Computed values

crystal	symmetry	case	method	remark	result	experiment
GaPtLi2	F-43m, No. 216	cell parameters taken from Li2PtAl	PBEsol	-	density of states within about 0.2 eV of the Fermi level 0.336 states/eV per atom; mean Fermi velocity 8.743 10⁵ m/s	-
AlSb	-	+3% [001] uniaxial strain	PBEsol+SOC	-	volume 29.7 Å³/atom	unstrained AlSb (F-43m): volume = 28.86 Å³/atom (diffraction)
rhombohedral Al4C3	-	under an applied pressure of 8 GPa	mBJ	-	calculated band gap 2.00 eV	Al4C3 (R-3m) at ambient pressure: band gap = 2.0 eV (approximate value)
Mo2NbTa	Fm-3m, No. 225	-	PBEsol	-	elastic constant C44 67.71 GPa; Drude plasma energy (mean over directions) 8.259 eV; resistivity times mean free path, ρλ (mean over directions) 6.489 10⁻¹⁶ Ω m²; Poisson's ratio (Hill average) 0.338; longitudinal speed of sound in a polycrystal 5.493 km/s; transverse speed of sound in a polycrystal 2.717 km/s	-
ZnO	-	-	PBEsol+U	-	mean electron mass 0.17 m_e	electron mass = 0.28 m_e (hexagonal (C6v), single crystal)
rock-salt SrS	Fm-3m	-	optB88-vdW	-	volume 27.5 Å³/atom	volume = 27.27 Å³/atom (diffraction)
rock-salt BP	-	-	PBE	doubtful: it includes the strain energy of another functional's geometry	energy relative to the zinc blende structure 1085 meV/atom	-
orthorhombic FeSe2	-	ε = +2% along [001], all other strain components zero	LDA	-	calculated smallest direct gap 0.914 eV	-